Computed values

Formula, Space group, Case, Functional, Remark, Average volume per atom [Å^3/atom], measured
CrMoNi10, I4/mmm, -, PET-OMat-S (machine-learned potential), -, 11.2, -
orthorhombic HfMo2P4Ta, "Amm2, orthorhombic", -, DFT-PBEsol, -, 15.2, -
orthorhombic Co2MoNb, "Cmmm, orthorhombic", -, DFT-PBEsol, -, 13.0, -
rocksalt SnTe, -, -, DFT-PBEsol, -, 31.1, volume = 31.45 Å³/atom (diffraction)
cubic CInPd3, "Pm-3m, cubic", -, vdW-DF3-opt2, -, 14.6, -
rhombohedral AlLaO3, "R-3c, rhombohedral", +0.8% uniaxial strain along [0001], DFT-r2SCAN, -, 11.0, unstrained AlLaO3 (R-3c): volume = 10.85 Å³/atom (diffraction)
monoclinic RhV, "P2/m, monoclinic", +2% biaxial strain in the (001) plane, DFT (LDA), -, 13.3, unstrained RhV (P4/mmm): volume = 13.58 Å³/atom (diffraction)
orthorhombic Li2NaO9, "Imm2, orthorhombic", -, SevenNet-0 (machine-learned potential), doubtful: it relaxed to a cell whose proportions differ from the given one's by over 8%, 11.7, -
orthorhombic GeK4P4Si, "I222, orthorhombic", -, DFT-HSE06, -, 28.0, -
tetragonal AgAlCuGaTe4, "I-4, tetragonal", -, optB88-vdW, -, 29.7, -
orthorhombic Pd2Si, "Immm, orthorhombic", -, rVV10, -, 14.7, Pd2Si (P-62m): volume = 13.94 Å³/atom (diffraction)
hexagonal BCl3, "P63/m, hexagonal", -, HSE06+D3, -, 28.9, volume = 26.21 Å³/atom (diffraction)
rhombohedral Ca2Pt3Si, "R-3m, rhombohedral", -, DFT-r2SCAN, -, 17.9, -
rhombohedral HfMg2O6Ti, "R3, rhombohedral", +1.5% uniaxial strain along [0001], DFT-PBEsol, -, 10.8, -
orthorhombic Hg3STe3Zn, "Amm2, orthorhombic", -, DFT-r2SCAN, -, 31.2, -
orthorhombic Al2As2InSb, "Immm, orthorhombic", -, DFT (LDA), -, 21.1, -
orthorhombic Ag2CuTa4, "Cmmm, orthorhombic", -, DFT-HSE06, -, 16.8, -
orthorhombic BiInS3, "Cmc21, orthorhombic", -, HSE06+D3(BJ), -, 25.6, -
Ti3ReNi2, P4/mmm, +1.5% uniaxial strain along [100], MACE-MPA-0 (machine-learned potential), -, 14.2, -
tetragonal AlTi2Zn, "I4/mmm, tetragonal", -, DFT-HSE06, -, 15.7, -
orthorhombic IrSi2Ti, "Pmn21, orthorhombic", -, PET-OMat-S (machine-learned potential), -, 14.2, -
Cd2GeSiP4, I-4, at 3 GPa, DFT-HSE06, -, 21.1, -
Sc2Se3, C2/m, -, DFT-PBEsol, -, 23.2, -
tetragonal HfMo2Zr, "P4/mmm, tetragonal", -, OFR2, -, 18.0, -